DFT results

VPt [P4/mmm], -2% axial strain in the [001] direction
functional: optB88-vdW
DOS within ~0.2 eV of E$_{F}$: 0.767 states/eV per atom
mean Fermi speed: 4.161 10⁵ m/s
energy relative to the unstrained structure: 6.444 meV per atom
uniaxial stress (+ tensile, − compressive): -6.736 GPa

Fe$_{2}$Al$_{3}$Ga [C2], biaxial ε$_{∥}$ = +0.5%, (001) plane
functional: DFT (r2SCAN)
energy relative to the unstrained structure: 0.661 meV per atom
average of the two in-plane principal stresses (tension taken as positive): 1.662 GPa

ZrCuSiAs-type LaZnAsO [P4/nmm]
functional: hybrid DFT (HSE06)
cell volume per atom: 19.1 Å^3/atom

Sc$_{2}$NbGaC [P4/mmm]
functional: WC
remark: without LO-TO splitting
highest phonon wavenumber at q = 0 (without LO–TO splitting): 653 cm⁻¹

Ga$_{4}$BP$_{5}$ [I$\bar{4}$m2]
functional: PET-OMat-S+D3(BJ) (machine-learned potential)
elastic stiffness coefficient c$_{44}$: 70.90 GPa
Poisson's ratio (Hill): 0.243
theoretical Vickers hardness (H$_{v}$, empirical model): 8.868 GPa
longitudinal wave speed c$_{L}$ in a polycrystal: 6.529 km/s
isotropic aggregate V$_{S}$: 3.805 km/s
Θ$_{D}$ (elastic): 477.7 K

BaSrPb$_{2}$O$_{6}$ [I$\bar{4}$2m]
functional: TASK
average electron effective mass: 0.29 m_0

Ni2Sn [Fd-3m]
functional: hybrid DFT (HSE06)
calculated VBM–CBM gap: 0.00 eV

zinc-blende boron monophosphide, -1.6% axial strain in the [001] direction
functional: PET-MAD-S 1.6 (machine-learned potential)
remark: without LO-TO splitting
highest phonon wavenumber at q = 0 (without LO–TO splitting): 814 cm⁻¹
observed: unstrained BP (zinc blende, F-43m): highest zone-centre phonon 794 cm⁻¹ (300 K, Raman scattering)

Mg$_{2}$CaBN$_{3}$ [P6$_{3}$/mmc]
functional: DFT (r2SCAN)
cell volume per atom: 14.3 Å^3/atom

BeZn$_{2}$Se$_{3}$ [P3m1], external pressure of 1 GPa
functional: HISS
calculated VBM–CBM gap: 3.57 eV

Ba$_{4}$As$_{2}$HBr [R$\bar{3}$m], biaxial ε$_{∥}$ = -1.5%, (0001) plane
functional: SevenNet-0 (machine-learned potential)
remark: doubtful: it relaxed to a cell whose proportions differ from the given one's by over 8%
cell volume per atom: 34.7 Å^3/atom

Au$_{2}$LiZn$_{4}$ [R$\bar{3}$m]
functional: DFT-PBEsol
elastic stiffness coefficient c$_{33}$: 134.6 GPa
elastic stiffness coefficient c$_{44}$: 10.96 GPa
Poisson's ratio (Hill): 0.411
longitudinal wave speed c$_{L}$ in a polycrystal: 3.475 km/s
isotropic aggregate V$_{S}$: 1.353 km/s
Θ$_{D}$ (elastic): 182.0 K